Simulation summary

At the r2SCAN+rVV10 level, CH3SiNO in Pnma shows a formation enthalpy of -0.4 eV atom⁻¹.

At the HSE06 level, ScAg5As (scandium silver arsenide) in #123 (biaxially strained by +2% in the (001) plane, cell otherwise fixed) shows a near-Fermi-level density of states (DOS, window half-width ≈ 0.2 eV) of 0.360 states/eV per atom, an energy relative to the unstrained structure of 7.540 meV/atom and a mean biaxial stress (tension positive) of 2.938 GPa.

At the PBEsol level, BiGaTe3 (bismuth gallium telluride) in #160 (cell parameters taken from BiSbTe3) (remark: doubtful: it relaxed to a cell whose proportions differ from the given one's by over 8%) shows a near-Fermi-level density of states (DOS, window half-width ≈ 0.2 eV) of 0.659 states/eV per atom.

At the PBEsol level, BaSbTe2F in P4/mmm shows a cell volume per atom of 31 Å³/atom.

According to r²SCAN, La2CoN3 (lanthanum cobalt nitride) in #71 has a lattice constant a of 3.681 Å, a unit-cell edge length b of 3.816 Å, a unit cell dimension c of 12.62 Å, a crystallographic density Dx of 7.094 g/cc and an average nearest-neighbor distance ⟨dNN⟩ of 2.126 Å.

At the MACE-MPA-0 (machine-learned potential) level, Mn2Pd4InAs (manganese palladium indium arsenide) in #166 shows a cell volume per atom of 16 Å³/atom.

According to PBEsol, MnCo2Al intermetallic in #221 has a formation enthalpy of -0.3 eV atom⁻¹. When MnCo2Al (alloy, Pm-3m) is measured, the formation enthalpy is -110.4 kJ/mol (298 K, high-temperature direct synthesis calorimetry).

According to HSE06, KScIn2Br6 (potassium scandium indium bromide) in #146 (at 1.5 GPa) has a calculated E_gap of 3.4 eV.

According to PBEsol, Be4RuGe in F-43m has a near-Fermi-level density of states (DOS, window half-width ≈ 0.2 eV) of 0.150 states/eV per atom, a shear modulus (VRH average) of 76.86 GPa, a Young's modulus E in the Hill approximation of 200.6 GPa, an elastic modulus C11 of 354.2 GPa, an elastic modulus C12 of 79.97 GPa and an elastic modulus C44 of 51.10 GPa.

According to TASK, As2 O6 Se1 in #68 has a calculated E_gap of 2.1 eV.

According to PBEsol, Ba1 Hf1 Na1 Nb1 O6 in #216 has a softest optical mode frequency at q = 0 (negative if unstable) of -45.72 cm⁻¹, an average ε∞ of 5.106, a mean long-wavelength refractive index of 2.260 and a signed birefringence (nε − nω) of 0.000.

According to r2SCAN+rVV10, SO2Cl2 in Fdd2 (at 1 GPa) (remark: doubtful) has a conduction-band effective mass of 1.67 m_0.

At the OFR2 level, Ru2B3 in P63/mmc (-1% biaxial strain in the (11-20) plane) shows a calculated E_gap of 0.0 eV.

According to rev-vdW-DF2, Hf2PtS6 (hafnium platinum sulfide) in #164 has a conduction-band effective mass of 0.55 m_0.

According to HSE06+D3, C3H3BrN2O3 in #11 has a calculated E_gap of 4.3 eV.

According to MACE-MPA-0 (machine-learned potential), V2NiRh intermetallic in #63 (+3% strain applied along the [100] axis) has a cell volume per atom of 13 Å³/atom.

According to HSE06, RuB in P-6m2 (at 3 GPa) has a calculated E_gap of 0.0 eV.

At the r2SCAN+rVV10 level, Mo5CrN6 (molybdenum chromium nitride) in #12 shows a net spin moment of 0.3 μB/atom.

According to HSE06, ordered Cd0.25Zn0.75S in #121 has a cell volume per atom of 21 Å³/atom.

According to PET-OMAD-S (machine-learned potential), Ge3 Se2 Te1 in #10 (remark: without LO-TO splitting) has a highest-frequency Γ mode without LO–TO splitting of 184 cm⁻¹.

According to MACE-MPA-0 (machine-learned potential), CoCu3Al2 intermetallic in #99 has a softest optical mode frequency at q = 0 (negative if unstable) of 116.6 cm⁻¹.

According to PBEsol, MgPb4SSe4 in I4/m has a conduction-band effective mass of 0.19 m_0.

According to PET-OMAD-S (machine-learned potential), Se2 Sn4 Te3 Zn1 in #160 (remark: without LO-TO splitting) has a highest-frequency Γ mode without LO–TO splitting of 143 cm⁻¹.

According to r²SCAN, CsCuBr3 (cesium copper bromide) in #139 (+2.4% strain applied along the [001] axis) has a cell volume per atom of 31 Å³/atom. Experiment gives unstrained CsCuBr3 (C2221) a volume of 30.98 Å³/atom (diffraction).